[HSE06@PBE] α-cadmium sulfate, (1 0 0) surface plane, 9.8 Å slab: theoretical energy gap = 4.9 eV
[HSEsol] Sn2S3Se in Pm, sheet, 2 layers: theoretical energy gap = 1.6 eV
[HSE06@PBE] In2Ga3AlP6 in Pm: theoretical energy gap = 1.8 eV
[HSE06] In4Te3S, sheet: theoretical energy gap = 2.0 eV
[PBE+D3(BJ)] MoWS2Se2 in No. 6, 2D sheet, layer count 2: theoretical energy gap = 1.1 eV [lab value: MoWS2Se2 (alloy, P63/mmc): optical gap 1.74 eV (nanostructure, UV-Vis absorbance)]
[HSE06@PBE] ZrS2 in P21/c, (001) surface, 6.2 Å film: theoretical energy gap = 2.2 eV [lab value: ZrS2 (P-3m1): band gap 1.68 eV (n-type)]
[HSE06] ScBi2SbS3Te3 in No. 8: theoretical energy gap = 1.0 eV
[PBE] VGeSn in No. 43, (0 1 0) surface plane, 4.5 Å slab: theoretical energy gap = 0.0 eV
[r2SCAN] AlGaInAs3 in No. 8: theoretical energy gap = 1.1 eV
[HSE06@PBE] sodium tetrathiostannate (Na4SnS4) in No. 114, (0 0 1) surface plane, 7.0 Å slab: theoretical energy gap = 3.0 eV [lab value: bulk Na4SnS4 (tetragonal, second modification): band gap 3.25 eV]
[LAK] Ga3Al3As3Bi2Sb in No. 8, (0 1 0) surface plane, 6.4 Å slab: theoretical energy gap = 0.4 eV
[PBE] PdNiGe2 in Pmc21: theoretical energy gap = 0.0 eV